Computed values

compound  space group  case  functional  remark  result  expt.
CdGaAsSe  R3m  -  LDA  -  volume 24.5 Å³ per atom  -
Cu<sub>2</sub>Ga<sub>2</sub>SeTe<sub>3</sub>  C2  -3.6% biaxial (001) strain at constant perpendicular cell length  HSE06  -  calculated band gap 1.55 eV  -
TiVB4  Immm  -  r2SCAN  -  electron-phonon coupling constant λ 0.254; electrons' mean free path at 300 K 13.66 nm  -
GaIn<sub>3</sub>Se<sub>2</sub>Y<sub>4</sub>  Pm  under uniaxial strain of +2.4% in the [010] direction, other dimensions fixed  PBEsol  -  density of states within about 0.2 eV of the Fermi level 0.246 states/eV per atom; energy relative to the unstrained cell 5.885 meV/atom; uniaxial stress, positive in tension 3.181 GPa  -
γ-GeTe  -  +1% equibiaxial strain in (001)  rVV10  without LO-TO splitting  top optical phonon 142 cm⁻¹  unstrained GeTe (rhombohedral, R3m): highest zone-centre phonon = 123 cm⁻¹ (A1 mode, Raman)
AuLaPt<sub>2</sub>  C2/m  -  PBEsol  -  volume 18.9 Å³ per atom  -
AsBr6CsLi2  R-3  -  PBEsol  -  volume 33.0 Å³ per atom  -
CuNiSn<sub>4</sub>  P4/mmm  under +3.6% shear between [110] and [001]  HSE06  -  density of states within about 0.2 eV of the Fermi level 0.350 states/eV per atom; shear stress 0.735 GPa  -
Mg3Zn3S2Te3Se  Cm  +2% uniaxial strain along [010], other dimensions held  PET-OMat-S (machine-learned potential)  -  energy relative to the unstrained cell 2.492 meV/atom; uniaxial stress, positive in tension 1.456 GPa  -
BaCaClP  R3m  -  r2SCAN  -  mean electron mass 0.51 electron masses  -
S<sub>2</sub>Se<sub>3</sub>Sn<sub>3</sub>Te  P1  -  r2SCAN+rVV10  -  calculated smallest direct gap 0.941 eV  -
CaHfIr<sub>2</sub>Nb  I-4m2  -  vdW-DF-C09  -  energy of formation -0.56 eV per atom  -
C<sub>4</sub>Nb<sub>2</sub>SiTi  P3m1  under +3% shear between [1-100] and [0001]  r2SCAN  -  mean distance to the nearest neighbour 1.995 Å; shortest distance from Nb to its first shell of neighbours 2.058 Å; longest distance from Nb to its first shell of neighbours 2.087 Å  -
SnSSe  I41md  -  HSE06  -  calculated band gap 1.43 eV  SnSSe (alloy, P-3m1): band gap = 1.59 eV (nanostructure, diffuse reflectance)
C<sub>2</sub>HfTa  R-3m  -  rev-vdW-DF2  -  density of states within about 0.2 eV of the Fermi level 0.277 states/eV per atom; mean Fermi velocity 7.492 10⁵ m/s  -
AsGa<sub>3</sub>N<sub>3</sub>Sb  P3m1  -  SevenNet-l3i5 (machine-learned potential)  doubtful: it relaxed to a cell whose proportions differ from the given one's by over 8%  energy of formation 0.01 eV per atom  -
AsLu2Te  R3m  -  SCAN+rVV10  -  volume 24.6 Å³ per atom  -
Ag<sub>2</sub>AuCl<sub>6</sub>Rb<sub>3</sub>  C2/m  at the lattice parameters of K<sub>3</sub>Ag<sub>2</sub>AuCl<sub>6</sub>  HSE06  -  calculated smallest direct gap 4.994 eV  -
CdF<sub>6</sub>Rh  R-3  at the lattice parameters of HgRhF<sub>6</sub>  vdW-DF-C09  -  net moment 0.12 μB per atom  -
ScHf2Ir3  P4/mmm  -  r2SCAN+SOC  -  energy of formation -1.02 eV per atom  -
F<sub>4</sub>Zr  Fdd2  -  HSE06  -  calculated band gap 8.43 eV  -
AgInO<sub>5</sub>S  C2/c  -  r2SCAN+D3(BJ)-ATM  doubtful: it includes the strain energy of another functional's geometry  energy of formation -1.36 eV per atom  -
BeSeTeZn  P3m1  at a pressure of 1 GPa  r2SCAN  -  volume 22.4 Å³ per atom  -
Be2Zn2STe3  Pmm2  -  PBEsol  -  static permittivity 10.3  -